Simulation summary

[LDA] trigonal Au-In-Sn compound Au3In4Sn2 (space group P-3m1), ordered, space group P-3m1, 67% unlike pairs (remark: doubtful: it includes the strain energy of another functional's geometry): energy relative to the P3m1 ordering = 0.391 meV per atom
[PBE] rutile TiO2 (space group P42/mnm): relative energy vs. the P21/c polymorph = -32.40 meV per atom
[LDA] monoclinic ordered WVGe1.5Si2.5 (space group Pm): density of states N(E) averaged over approximately EF ± 0.4 eV = 0.328 states/eV per atom
[PBEsol] trigonal KEuAg2As2 (potassium europium silver arsenide) (space group P-3m1): formation energy per atom = -0.56 eV/atom
[AM05] VFeBi (space group F-43m): average volume per atom = 16.7 Å³ per atom
[PBEsol] trigonal In3GaN3As (space group P3m1), [0001]–[11-20] shear strain: +4.5%: mean nearest-neighbour distance = 2.187 angstrom, shortest In nearest-neighbour distance = 2.137 angstrom, maximum first-shell bond length around indium = 2.204 angstrom
[r2SCAN] monoclinic SrZnVF7 (strontium zinc vanadium fluoride) (space group C2): net magnetic moment μ = 0.20 μB/atom
[PBE] orthorhombic Sr2ZrPbO6 (strontium zirconium lead oxide) (space group Pmm2) (remark: doubtful): hole effective mass mh* harmonically averaged over directions = 1.422 m₀
[GW (G0W0@PBE)] rhombohedral ordered ScIn0.5Ga0.5O3 (space group R3): calculated lowest direct bandgap = 4.746 eV
[r2SCAN] monoclinic Ge2SiC (space group Cm): density of states N(E) averaged over approximately EF ± 0.2 eV = 0.039 states/eV per atom
[rev-vdW-DF2] trigonal WV3Se6Te2 (space group P3m1): net magnetic moment μ = 0.21 μB/atom
[PBE] rhombohedral Ag-Al compound AgAl (space group R-3m), uniaxially strained by +0.8% along [0001]: average volume per atom = 17.0 Å³ per atom
[LDA (VWN)] orthorhombic ordered Hf0.5Ti0.5Si (space group Pmc21), uniaxially strained by +2.4% along [100]: density of states N(E) averaged over approximately EF ± 0.2 eV = 0.267 states/eV per atom
[PBEsol] Ge (space group Ia-3): calculated bandgap = 0.00 eV
[revPBE+D3(BJ)] trigonal LiBSe2 (space group P3m1), +3% biaxial strain parallel to (0001), zero out-of-plane strain: lowest optical-branch frequency at the BZ center (negative for an imaginary mode) = 38.03 cm-1
[PET-MAD-S 1.6 (machine-learned potential)] orthorhombic SrSi2 (strontium silicide) (space group Pnma): lowest optical-branch frequency at the BZ center (negative for an imaginary mode) = 61.72 cm-1
[LDA] rhombohedral ScAlO3 (scandium aluminum oxide) (space group R32) (remark: doubtful): hole effective mass mh* harmonically averaged over directions = 1.711 m₀
[PBEsol] RhO2 (rhodium oxide), two-dimensional structure, in-plane strain: +1%, biaxial: mean nearest-neighbour distance = 1.991 angstrom, geometric thickness (center to center of the outermost atoms) = 1.800 angstrom, shortest O nearest-neighbour distance = 1.991 angstrom, maximum first-shell bond length around oxygen = 1.991 angstrom
[PBEsol] SiGe (space group Pm), -1% uniaxial strain along [001]: calculated lowest direct bandgap = 0.348 eV
[PBEsol] rhombohedral perovskite HgTiO3 (space group R-3c), uniaxially strained by -1% along [1-100]: effective mass of electrons = 0.42 m₀
[PET-OMat-S (machine-learned potential)] rock-salt BaTe, uniaxially strained by +1.2% along [001]: strain energy = 1.180 meV per atom, applied uniaxial stress (σ > 0 for tension) = 0.692 GPa
[PBEsol] face-centered cubic Hf: density of states N(E) averaged over approximately EF ± 0.2 eV = 1.425 states/eV per atom, mean Fermi velocity ⟨vF⟩ = 4.784 10⁵ m/s, shear modulus (VRH average) = 47.50 GPa, E_Hill = 124.5 GPa, elastic stiffness c11 = 148.0 GPa, elastic stiffness c12 = 90.32 GPa; vs measured: Hf (P63/mmc): shear modulus 55.8 GPa (single crystal, Hill average of measured single-crystal constants); Hf (hcp, P63/mmc): Young's modulus 138 GPa (294 K)
[PET-OMAD-S+D3(BJ) (machine-learned potential)] triclinic ordered In0.5Al0.5Sb0.25P0.25As0.5 (space group P1): average volume per atom = 25.2 Å³ per atom
[MACE-MPA-0 (machine-learned potential)] tetragonal BaPbZr2O6 (barium lead zirconium oxide) (space group P4/mmm): average volume per atom = 15.2 Å³ per atom